Calculated properties

## Mg4SeTe3 (P3m1), -0.75% biaxial strain in the (0001) plane
vdW-DF-cx results
volume: 31.9 Å³/atom

## orthorhombic Pb2TiZrO6 (No. 38)
PBEsol results
energy of formation: -2.44 eV/atom

## YScInAlO6 (R3), -1.5% uniaxial strain along [1-100]
PBE results
volume: 12.0 Å³/atom

## double perovskite strontium zinc tungstate (No. 14), (001) plane strained biaxially by +1.5%
PBE results
lattice constant a: 5.761 Å
lattice constant b: 5.763 Å
lattice constant c: 9.752 Å
density: 6.608 g/cm³
mean distance to the nearest neighbour: 2.077 Å
shortest distance from W to its first shell of neighbours: 1.935 Å
measured: Sr2ZnWO6 (P21/c): a = 5.632 Å (powder XRD, on the paper's own axes)

## TiMoSe4 (P-3m1)
rev-vdW-DF2 results
density of states within about 0.2 eV of the Fermi level: 0.389 states/eV per atom

## hexagonal Sr5Bi3 (No. 193), uniaxial [11-20] strain of +0.75%
PET-OMat-S (machine-learned potential) results
energy relative to the unstrained cell: 0.394 meV/atom
uniaxial stress, positive in tension: 0.433 GPa

## monoclinic Pt2Ni2GeSi3 (No. 6)
PET-OMat-S (machine-learned potential) results
lowest optical phonon at the zone centre (negative if imaginary): 74.30 cm⁻¹

## cubic VMn (No. 221)
vdW-DF-cx results
Poisson's ratio (Hill average): 0.288
longitudinal speed of sound in a polycrystal: 7.784 km/s
transverse speed of sound in a polycrystal: 4.249 km/s
elastic Debye temperature: 624.8 K

## trigonal Mo4S5SeTe2 (No. 156)
PBE+D3(BJ) results
lattice constant a: 3.248 Å
lattice constant c: 24.98 Å
density: 6.389 g/cm³
mean distance to the nearest neighbour: 2.468 Å
shortest distance from Se to its first shell of neighbours: 2.528 Å
longest distance from Se to its first shell of neighbours: 2.528 Å

## cubic Zr3Ag (No. 221), (001) in-plane biaxial strain of -1.5%, no out-of-plane cell relaxation
EAM (force field) results
energy relative to the unstrained cell: 6.544 meV/atom
mean in-plane stress, positive in tension: -3.329 GPa

## KScHf2O6 (Amm2)
r²SCAN results
remark: doubtful
mean electron mass: 2.10 m_e

## cubic lanthanum ferrite, 7.5 GPa
PBEsol+U results
remark: doubtful
net moment: 0.99 μB/atom
measured: LaFeO3 (orthorhombic perovskite, Pnma) at ambient pressure: saturation moment per atom 0.0088 μB (single crystal, in a saturating field, weak ferromagnetic moment of canted antiferromagnet, bulk)

## tin diselenide, two-dimensional structure, +6% in-plane biaxial strain
PBE results
electron affinity: 5.72 eV

## pseudobrookite-type magnesium dititanate, (100) plane strained biaxially by +1%
PET-OMAD-S (machine-learned potential) results
volume: 11.4 Å³/atom
measured: unstrained MgTi2O5 (Cmcm): volume 11.37 Å³/atom (diffraction)

## Zn3Bi2S2Cl8 (C2/m), -1.5% biaxial strain in the (001) plane
HSE06@PBE results
remark: doubtful: the step to a band edge, which was taken from another method's bands, may not hold here
calculated smallest direct gap: 3.990 eV

## GeBiSbS4, two-dimensional structure
WC results
ionization energy: 5.84 eV

## K3RbSeTe4 (Imm2), -1.5% biaxial strain in the (001) plane
HSE06 results
calculated smallest direct gap: 1.170 eV

## Sn6BiAs3 (R-3m)
r²SCAN+D3(BJ) results
energy of formation: 0.27 eV/atom

## orthorhombic MnFeCoNi (No. 25)
RPBE results
net moment: 0.00 μB/atom
measured: MnFeCoNi (fcc, Fm-3m): saturation moment per atom 0.19 μB (as-cast, not at 0 K)

## α-gallium oxide (No. 167)
PBEsol results
density: 6.400 g/cm³
mean distance to the nearest neighbour: 1.932 Å
lattice constant a: 5.005 Å
lattice constant c: 13.45 Å
shortest distance from Ga to another atom: 1.932 Å
measured: density 6.44 g/cm³ (α, X-ray density), a = 4.983, c = 13.433 Å

## In4Ga3As7 (R3m)
r²SCAN results
volume: 26.0 Å³/atom

## 3R-MoSSe (R3m), +2% uniaxial strain along [11-20]
SevenNet-l3i5+D3(BJ) (machine-learned potential) results
lowest optical phonon at the zone centre (negative if imaginary): 170.7 cm⁻¹

## tetragonal Li2TaNbO6 (No. 107), (001) plane strained biaxially by +0.75%
MS2 results
energy relative to the unstrained cell: 1.115 meV/atom
mean in-plane stress, positive in tension: 2.154 GPa

## tetragonal MgCdTe2 (No. 122), uniaxial [001] strain of +2%
PBEsol results
remark: without LO-TO splitting
top optical phonon: 257 cm-1